* SnSe2 (I-42d), with the lattice vectors of GeSe2: PBE lowest optical phonon frequency at Γ (imaginary shown as negative) 43.11 cm⁻¹
* Ga3Ni2 (P-3m1), with the lattice vectors of Al3Ni2: PBE (ρλ)_c 18.22 10⁻¹⁶ Ω m²
* LaRhGe3 (I4mm): PBEsol cell length a 4.399 Å, lattice parameter c 10.02 Å, volumetric mass density 7.875 g/cc, average nearest-neighbor distance 2.570 Å [experiment: a = 4.423 Å (single crystal, 300 K, single-crystal X-ray diffraction)]
* La2GaAl2As (Imm2): PBEsol mean atomic volume 23.0 Å³/atom